DFT-r2SCAN run on PtPd5 [C2/m], neutral N interstitial, 36-atom cell, Pt-rich finished: defect formation enthalpy ΔH_f = 1.38 eV
DFT-r2SCAN run on (0001)-oriented Rh3Al4 surface [R-3m], 20.2 Å film finished: vacuum work function = 4.54 eV
DFT-HSE06 run on Pd5Ge [C2/m], (110) surface, 4.4 Å film (remark: doubtful: it includes the strain energy of another functional's geometry) finished: E_surf = 1.32 J m⁻²
DFT-PBEsol run on PtSbTe [P213], (001) surface, 6.5 Å film (remark: doubtful: the cells may differ in a second way, such as a distortion that only some of them made, so their differences needn't come from the stated change) finished: density of states within about 0.2 eV of the Fermi energy = 0.806 states/eV per atom
DD-r²SCANH run on Y2LuAlO6 [R-3] finished: computed widest DOS gap near the Fermi level E_F = 7.060 eV, computed energy gap between occupied and unoccupied states = 7.060 eV
DFT-HSE06 run on (001)-oriented Ni8Ga2Sb surface [C2/m], 16.4 Å film finished: density of states within about 0.2 eV of the Fermi energy = 0.462 states/eV per atom
SevenNet-l3i5 (machine-learned potential) run on Ti6PtIn [Pm-3], C_i^{×} center, 32-atom cell, from the pure elements (remark: doubtful) finished: defect formation enthalpy ΔH_f = 0.39 eV
HSEsol run on Ti4Ni2P3 [Amm2], (010) surface, 10.7 Å film finished: density of states within about 0.2 eV of the Fermi energy = 0.502 states/eV per atom
DFT-HSE06 run on Hg6Te5Se [Pm] (remark: doubtful: it includes the strain energy of another functional's geometry) finished: mixing enthalpy with respect to R3m HgSe and R3m HgTe = 6.014 meV/atom
rev-vdW-DF2 run on AgBO2 [C2/c] finished: Θ_D (elastic) = 319.5 K
DFT-HSE06 run on dolomite-type BaB2SnO6, Nb_Sn center, 1 in 4 (remark: doubtful: it includes the strain energy of another functional's geometry) finished: ΔE_sub = -2.59 eV
DFT-r2SCAN run on (100)-oriented CaInO2Cl surface [C2/m], 10.8 Å film finished: CBM depth below vacuum = 4.14 eV
DFT-r2SCAN run on (001)-oriented La3Zn2 surface [I4/mmm], 9.5 Å film finished: E_surf = 0.67 J m⁻²
DFT-r2SCAN run on (110)-oriented Rb2IrO2F4 surface [C2/m], 10.3 Å film finished: VBM depth below vacuum = 4.39 eV
DD-r²SCANH run on half-Heusler TiPtGe [F-43m] finished: computed widest DOS gap near the Fermi level E_F = 1.369 eV, computed energy gap between occupied and unoccupied states = 1.369 eV
vdW-DF3-opt2 run on In4N3As [P3m1], V_N^{×} center (site 1 of 3), 32-atom cell, from the pure elements finished: defect formation enthalpy ΔH_f = 1.07 eV
MACE-MPA-0 (machine-learned potential) run on Cu3InTiSe4 [P-43m] finished: ΔE_f = -0.41 eV per atom
DFT-PBEsol run on HoCuAs2 [P4/nmm] finished: volume per atom = 17.9 Å^3/atom; vs experiment: volume 18.34 Å³/atom (diffraction)
DFT (LDA) run on Ga4Al4P7As [P1], H_i^{×} center, 32-atom cell, from the pure elements (remark: doubtful: it includes the strain energy of another functional's geometry) finished: defect formation enthalpy ΔH_f = 1.40 eV
DFT-r2SCAN run on (100)-oriented Fr2WOCl5 surface [I4mm], 10.7 Å film finished: vacuum work function = 4.48 eV
DFT-PBEsol run on wulfenite (PbMoO4) finished: ΔE_f = -1.85 eV per atom; vs experiment: formation enthalpy -1052.3 kJ/mol (wulfenite, 298 K)
DFT-HSE06 run on Cs3RbGe2Cl6Br2 [Amm2] finished: volume per atom = 35.5 Å^3/atom
SCAN run on SrYPb6 [Fm-3m] finished: density of states within about 0.4 eV of the Fermi energy = 0.471 states/eV per atom
PBEsol+DMFT run on (11-20)-oriented Ru2Co3Ni surface [P3m1], 3.9 Å film finished: largest lasting magnetic moment of any d shell in the paramagnetic regime = 1.492 μ_B, largest instantaneous d-shell magnetic moment = 1.835 μ_B, quasi-particle mass in units of the bare band mass = 3.303